First-principles data

Crystal & Symmetry & Theory & Remark & Theoretical bandgap [eV] & experiment \\
\hline
BaSr$_{3}$Zr$_{4}$O$_{12}$ (barium strontium zirconium oxide) & I4mm, No. 107 & r²SCANh & - & 4.7 & - \\
Sr$_{3}$Ga$_{2}$O$_{6}$ (strontium gallium oxide) & R$\bar{3}$, No. 148 & r²SCANh & - & 4.3 & - \\
Na$_{2}$Ca$_{3}$I$_{8}$ (sodium calcium iodide) & R$\bar{3}$m, No. 166 & HSE & - & 4.9 & - \\
AgMgInSe$_{3}$ (silver magnesium indium selenide) & Cm, No. 8 & r²SCAN+rVV10 & - & 0.7 & - \\
Ag2In2TeSe3 & C2 & HSE & - & 0.9 & - \\
InAlO$_{2}$ (indium aluminum oxide) & Ima2, No. 46 & HSE & - & 1.5 & - \\
NaAlP2S6 & Fdd2 & r²SCAN+rVV10 & - & 3.0 & - \\
Bi$_{2}$Ge$_{3}$O$_{9}$ & P6$_{3}$/m, No. 176 & DD-r²SCANH with spin-orbit coupling & - & 5.5 & - \\
BaSb$_{2}$O(BO$_{3}$)$_{2}$ & P6$_{3}$/m, No. 176 & G0W0 with spin-orbit coupling & - & 3.9 & - \\
Ba3Sr4O7 & Immm & r²SCAN & - & 2.9 & - \\
MgB$_{2}$C$_{2}$ & Pnnm, No. 58 & HSE & - & 2.2 & - \\
YCu3 & Cmcm & r²SCAN & - & 0.0 & - \\
Li$_{2}$Zn$_{3}$F$_{8}$ (lithium zinc fluoride) & P4$_{3}$32, No. 212 & r²SCAN & - & 5.3 & - \\
Ga$_{2}$SiTe & I$\bar{4}$2d, No. 122 & an optimally tuned hybrid with spin-orbit coupling & - & 1.3 & - \\
KSbS2 & C2/c & HSE & - & 2.2 & band gap = 1.67 eV (polycrystal, 300 K, database entry flagged as not calculated) \\
Ag$_{2}$HgSiSe$_{3}$S & Pmn2$_{1}$, No. 31 & HSE & - & 1.2 & - \\
ZnAlAsS & Pmn2$_{1}$, No. 31 & DD-RSH-CAM with spin-orbit coupling & - & 2.8 & - \\
Ho$_{2}$PtBr$_{2}$ (holmium platinum bromide) & R$\bar{3}$m, No. 166 & rev-vdW-DF2 & 4f levels left out & 0.0 & - \\
AgCuCdSiTe$_{4}$ & I$\bar{4}$, No. 82 & HSE06+D3 & - & 1.3 & - \\
Lu$_{2}$O$_{2}$(O$_{2}$) & C2/m, No. 12 & DD-RSH-CAM with spin-orbit coupling & - & 7.5 & - \\
SrAgTeF & P4/nmm & G0W0 with spin-orbit coupling & - & 2.5 & - \\
MgCdGe$_{2}$P$_{4}$ & I$\bar{4}$, No. 82 & HSE & - & 2.1 & - \\
CaAuO$_{2}$ (calcium gold oxide) & C2/m, No. 12 & an optimally tuned hybrid with spin-orbit coupling & - & 2.7 & - \\
BaSrCeZrO$_{6}$ & P$\bar{1}$, No. 2 & HSE & - & 4.3 & - \\